{"compound": "Sn2TiO4", "space_group": "#135", "method": "optPBE-vdW", "theoretical widest gap near the Fermi level [eV]": 1.064, "theoretical gap between filled and empty levels [eV]": 1.064, "measured": "optical gap 1.5 eV (roughly, the onset of the photovoltage, at an unstated temperature, by surface photovoltage spectroscopy, on a powder)"}
{"compound": "Co7Cu3", "space_group": "Amm2", "method": "PET-OMat-S (machine-learned potential)", "bulk modulus [GPa]": 177}
{"compound": "M'-LuTaO4", "space_group": "P2/c", "system": "Y substituting for Lu, 1 in 4", "method": "HSE", "theoretical widest gap near the Fermi level [eV]": 5.713, "theoretical gap between filled and empty levels [eV]": 5.713}
{"compound": "MoCu5", "space_group": "#155", "method": "HISS", "magnetic moment [μB per atom]": 0.50}
{"compound": "AgIn3Sb2Te2", "space_group": "#115", "method": "vdW-DF3-opt1", "theoretical gap between filled and empty levels [eV]": 0.000}
{"compound": "MgZnO2", "space_group": "#26", "system": "P-for-O substitution (next to 3 Mg and 1 Zn), 1 out of 16", "method": "HSE", "remark": "doubtful: it includes the strain energy of another functional's geometry", "substitution energy [eV]": 7.01}
{"compound": "Mo3S2Se4", "space_group": "Cm", "system": "sheet, 1 layer", "method": "r²SCAN", "remark": "doubtful: it includes the strain energy of another functional's geometry", "formation energy [eV per atom]": -0.81}
{"compound": "Pd3AuCu4Sn4", "space_group": "#107", "method": "r²SCAN", "reflectance at 589 nm [%]": 68.97, "refractive index at 589 nm": 1.365, "extinction coefficient at 589 nm": 3.464, "refractive index at 193 nm": 1.122, "extinction coefficient at 193 nm": 1.850}
{"compound": "Si2Te", "space_group": "#63", "system": "two-dimensional (2D) nanosheet, thickness 1 layer", "method": "rVV10", "density of states within about 0.2 eV of the Fermi level [states/eV per atom]": 0.139}
{"compound": "LaAu2ZnAl", "system": "(100) film, about 8 Å thick, with Si for the outermost Al", "method": "HSE", "theoretical band gap [eV]": 0.00}
{"compound": "thoreaulite (Ta2SnO6)", "system": "Bi-for-Sn substitution, 1 out of 4", "method": "r²SCAN", "lattice constant a [Å]": 17.21, "lattice constant b [Å]": 4.869, "lattice constant c [Å]": 5.573, "mean distance from the doped site to its 4 nearest neighbours [Å]": 2.236, "change in volume per atom [%]": -0.040}
{"compound": "CuZnBi", "space_group": "#216", "method": "HSE", "remark": "doubtful: it includes the strain energy of another functional's geometry", "formation energy [eV per atom]": 0.05}